Computed values

When SrPb4Bi5Cu5O10Se5 [P4/n, tetragonal] is calculated with DFT-r2SCAN, the mass density is 8.44 g cm⁻³, the energy above the convex hull of competing phases is 57 meV/atom and the cohesive energy of the solid is 3.82 eV atom⁻¹.
When In2SeS2 [R-3m, rhombohedral] is calculated with the study of doping limits (r2SCAN+rVV10, against HSE06's band edges), the n-type Fermi-level limit below EC is -0.95 eV.
We ran DFT-r2SCAN on the (001) surface of Zr3SbO8 [P1] and found that its γ_surf is 1.0 J m-2.
When Sc2Zr3Hg4B8 [R-3m, rhombohedral] is calculated with DFT-r2SCAN, the E_f is -0.8 eV atom⁻¹.
Experimentally, Cd(OH)Cl (P63mc) has a volume of 14.87 Å³/atom (diffraction). We ran r2SCAN+rVV10 on Cd(OH)Cl [P6_3mc, hexagonal] and found that its volume per atom is 15 A^3/atom.
We ran r2SCAN+rVV10 on GeSb3Te6 [P2_1/m, monoclinic] and found that its elongation of the Wulff shape is 1.1, its Wulff shape flatness is 1.56, its Wulff area ratio A_{hkl}/A_total for the dominant form is 33 %, its area-averaged γ of the equilibrium crystal shape (ECS) is 0.27 J m-2, its 5 nm particle formation energy is 0.021 eV atom⁻¹ and its sphericity Ψ of the equilibrium particle shape is 0.89.
We ran DFT-r2SCAN on the (0001) surface of BaHf6N8 [P-31m] (remark: may be polar) and found that its γ_surf is 1.0 J m-2.
We ran r2SCAN+rVV10 on Ba6Ga2TeO12 [C2/m] and found that its compression modulus is 93 GPa.
We ran DFT-r2SCAN on K3VO4 [Pnma, orthorhombic] and found that its magnetization M is 0.0 μB/atom.
We ran DFT-r2SCAN on ordered Ge0.25Si0.75 [P-3m1, trigonal] and found that its calculated band-gap energy is 0.4 eV.
We ran a learned potential, on a structure that the potential relaxed and DFT didn't on NaCON2H4Cl [P21212] and found that its volume of the MLFF-optimized structure without DFT optimization is 11.53 A^3/atom, its E_f (MLIP energy and geometry, not DFT-relaxed) is -0.790 eV atom⁻¹ and its MLP-predicted formation energy with respect to competing phases for a structure relaxed by the MLP only, without DFT is 66 meV/atom.
We ran DFT-r2SCAN on ZrSn(BO3)2 [R-3, rhombohedral] and found that its mass density is 4.48 g cm⁻³, its energy above the convex hull of competing phases is 81 meV/atom and its cohesive energy of the solid is 6.46 eV atom⁻¹.
We ran RPBE on Ni2SnSb [Pmmn] and found that its RPBE adsorption energy of H is -0.27 eV.
We ran r2SCAN+rVV10 on TlGa2(BO3)3 [P-62c, hexagonal] and found that its E_f is -2.2 eV atom⁻¹.
We ran DFT-r2SCAN on BaCaEr6Co14Si14 [Pmma, orthorhombic] and found that its volume per atom is 16 A^3/atom.
We ran DFT-r2SCAN on Ca6Nb34C39 [I4/m, tetragonal] (remark: the magnetic order is undecided) and found that its magnetization M is 0.0 μB/atom.